BaSrLa4Cd2O10 in I422 by TASK => calculated band gap Eg 4.15 eV
CsH2I in Pmmn by PBEsol+D3 => calculated band gap Eg 4.23 eV
chalcopyrite MgSiP2 in I-42d by hybrid DFT (HSE06) => calculated band gap Eg 2.01 eV [lab value: band gap = 2.34 eV (chalcopyrite, UV-vis-NIR transmittance)]
Mg3PbSSe2Te in Cm, monoclinic by hybrid DFT (HSE06) => calculated band gap Eg 2.50 eV
AlSiTe3 in C2/m, monoclinic, under biaxial strain of +1.5% in the (001) plane, other dimensions fixed by GW (G0W0@HSE06) => calculated band gap Eg 1.91 eV
Fe2MnNi in I4/mmm, tetragonal, +1% biaxial strain parallel to (001) by r2SCAN-L => calculated band gap Eg 0.00 eV
CHf2N4 in P-3m1, trigonal by r2SCANh+SOC => calculated band gap Eg 3.47 eV
CuHfTi in I4mm, tetragonal, uniaxially strained by +1.5% along [100] by hybrid DFT (HSE06) => calculated band gap Eg 0.00 eV